{"formula": "CuBr-IV", "xc": "optB86b-vdW", "magnetic moment per atom [μB/atom]": 0.00}
{"formula": "Ag2HgI4", "sg": "P21", "xc": "r2SCAN", "E_f [eV per atom]": -0.31}
{"formula": "BaGaSnH", "sg": "P3m1", "xc": "HSE06", "calculated bandgap energy [eV]": 0.90}
{"formula": "Mn3As2", "sg": "P-3m1", "xc": "r2SCAN", "E_f [eV per atom]": -0.41}
{"formula": "LiP2", "sg": "C2/m", "xc": "r2SCAN", "magnetic moment per atom [μB/atom]": 0.00}
{"formula": "Nb5Se4", "sg": "I4/m", "xc": "r2SCAN", "spectral width of the hyperbolic region [eV]": 0.00, "CIELAB chroma": 2, "L*": 76, "red–green coordinate a*": 1, "CIE 1976 colour parameter b*": 2, "minimum principal-axis plasma energy ħω_p,min [eV]": 2.78}
{"formula": "ScPtP", "sg": "Pnma", "xc": "r²SCAN+rVV10", "spectral width of the hyperbolic region [eV]": 0.00, "CIELAB chroma": 2, "L*": 76, "red–green coordinate a*": -2, "CIE 1976 colour parameter b*": 2, "solar-weighted absorptance of a planar surface [%]": 52}
{"formula": "LiN2", "sg": "P63/mmc", "xc": "anisotropic Eliashberg theory in r²SCAN", "anisotropic Eliashberg Tc (r2SCAN) [K]": 0.3}
{"formula": "Pb2(SO4)F2", "sg": "C2/c", "xc": "at 0 K, the Pockels tensor", "maximum clamped Pockels coefficient r^S [pm/V]": 0.00, "largest clamped electro-optic figure of merit n³r/ε with ε along the field [pm/V]": 0.00, "maximum clamped electro-optic figure of merit n³r [pm/V]": 0.0}
{"formula": "GaSn8Ge", "sg": "I-4", "xc": "r2SCAN", "mean atomic volume [A^3/atom]": 32.6}
{"formula": "Rh3S8", "sg": "R-3", "xc": "r2SCAN", "E_f [eV per atom]": -0.49}
{"formula": "LiZr3PO5", "sg": "P3m1", "xc": "r²SCAN, on the structure from HSE06", "high-frequency dielectric constant calculated with r2SCAN": 7.56}
{"formula": "K3Lu(PO4)2", "sg": "P-3m1", "xc": "r²SCAN, of the electrons alone, at long wavelengths", "refractive index n": 1.622, "n_max − n_min": 0.022}
{"formula": "K2AgPBr6", "sg": "Fm-3m", "xc": "r²SCAN+rVV10", "E_f [eV per atom]": -0.98}
{"formula": "WTc2Sn", "sg": "Fm-3m", "xc": "r2SCAN", "ρph(300 K) along the best-conducting direction (r2SCAN) [μΩ cm]": 24.05, "ρ_max/ρ_min over crystal directions in r2SCAN": 1, "phonon-limited resistivity at 77 K from the Ziman formula (r2SCAN) [μΩ cm]": 3.71, "r2SCAN relative temperature coefficient of the electron-phonon resistivity, d(ln ρ)/dT, at 300 K [% per K]": 0.36, "Drude momentum relaxation time at T = 300 K calculated with r²SCAN [fs]": 16.4, "r2SCAN plasma frequency [eV]": 3.52}
{"formula": "CsLaSe2", "sg": "R-3m", "xc": "r²SCAN+rVV10", "mean atomic volume [A^3/atom]": 35.7}
{"formula": "ordered Ge0.5Si0.5O2", "sg": "Cmcm", "xc": "r2SCAN", "shear modulus G [GPa]": 95.4, "Young's modulus [GPa]": 233}
{"formula": "TaIrGe", "sg": "Pnma", "xc": "r2SCAN", "E_f [eV per atom]": -0.49}
{"formula": "NiAgSn2", "sg": "P-3m1", "xc": "phonons alone in PBEsol, at 300 K", "electronic mean free path ℓ at T = 300 K [nm]": 12.9}
{"formula": "K4TiO4", "sg": "P-43m", "xc": "r2SCAN", "CBM effective mass [m0]": 0.62}
{"formula": "KCd6As4", "sg": "R-3m", "xc": "r2SCAN", "mean atomic volume [A^3/atom]": 26.1}
{"formula": "Li2AuAl", "sg": "F-43m", "xc": "r2SCAN", "calculated bandgap energy [eV]": 0.00}
{"formula": "ZrSnO4", "sg": "Cmmm", "case": "temperature: 300, grain: 20", "xc": "Boltzmann equation in PET-MAD, on a structure that the potential relaxed and DFT didn't", "average κL at 300 K (MLIP, BTE) [W/m-K]": 29.36, "κph at 300 K along the most thermally conductive direction, from the BTE using a machine learning potential (MLP) [W/m-K]": 39.87, "LTC in the most thermally resistive direction at 300 K from the phonon Boltzmann equation with MLIP force constants [W/m-K]": 23.08, "ratio of κL along the most conductive direction to that along the least conductive at 300 K (Boltzmann transport, ML interatomic potential)": 1.73, "mean lattice contribution to the thermal conductivity at 300 K with all elements monoisotopic (Boltzmann equation, machine-learnt potential) [W/m-K]": 30.25, "mean frequency-normalised phonon linewidth at 300 K from MLIP-based Boltzmann transport [%]": 1.2}
{"formula": "PtSi", "sg": "P213", "experiment": "PtSi (Pnma): formation enthalpy -120 kJ/mol (298.15 K)", "xc": "r2SCAN", "E_f [eV per atom]": -0.45}
{"formula": "L-SbOF", "experiment": "volume 16.62 Å³/atom (diffraction)", "xc": "optB86b-vdW", "mean atomic volume [A^3/atom]": 17.1}
{"formula": "Mg2InB3", "sg": "P-3m1", "xc": "r2SCAN", "density [g/cm^3]": 4.27, "E_hull (compound itself excluded from the hull) [meV per atom]": 37, "cohesive energy Ec [eV per atom]": 4.19, "D(EF) [per eV per atom]": 0.23}
{"formula": "YHSe", "sg": "P-6m2", "xc": "r²SCAN+rVV10", "density [g/cm^3]": 5.67, "E_hull (compound itself excluded from the hull) [meV per atom]": -109, "cohesive energy Ec [eV per atom]": 4.82}
{"formula": "AgSiF5", "sg": "I-4", "case": "gap: HSE06, wavelength: 589, thickness: 500", "xc": "r²SCAN with independent particles and HSE06's gap, at long wavelengths", "long-wavelength refractive index (IPA)": 1.45, "independent-particle birefringence Δn in the long-wavelength limit": 0.020}
{"formula": "CuSb2", "sg": "Pa-3", "xc": "PBEsol", "magnetic moment per atom [μB/atom]": 0.00}
{"formula": "In2MoS2", "sg": "P3m1", "xc": "r²SCAN+rVV10", "magnetic moment per atom [μB/atom]": 0.00}
{"formula": "vulcanite CuTe", "sg": "Pmmn", "xc": "linear response in PBEsol", "electron-phonon coupling constant": 0.53}
{"formula": "RhSi", "sg": "P-62m", "xc": "r2SCAN", "magnetic moment per atom [μB/atom]": 0.00}